First-principles data

compound & space group & system & functional & calculated min. direct gap [eV] & observed \\
\hline
Ga$_2$AlBAs$_4$ & Pm & +1.5% uniaxial deformation along [100], cell otherwise fixed & PBEsol0 & 1.926 & - \\
MgZnPI & P3m1 & - & GW (G0W0@PBE) & 1.946 & - \\
ordered Ga$_{0.2}$Al$_{0.8}$As & Cm & under uniaxial strain of -2% in the [001] direction & optB88-vdW & 1.662 & - \\
PbSrTi$_2$O$_6$ & P4/mmm & - & r2SCAN meta-GGA & 1.968 & - \\
CdZnSSe & Cm & +3% biaxial strain in (010), no Poisson relaxation & HSE06@PBE & 1.575 & Cd0.5Zn0.5S0.5Se0.5 (wurtzite, P63mc): band gap = 2.45 eV (film, 300 K, optical transmission) \\
sulvanite Cu3NbTe4 & P-43m & - & MS2 & 1.444 & - \\
MgZn$_2$O$_3$ & C2/m & under uniaxial strain of +1.6% in the [100] direction & PBE0@PBE & 4.246 & MgZn2O3 (alloy, P63mc): band gap = 3.99 eV (film, optical transmission) \\
K$_2$Sn$_2$Se$_5$ & C2/c & - & PBE0@PBE & 2.502 & - \\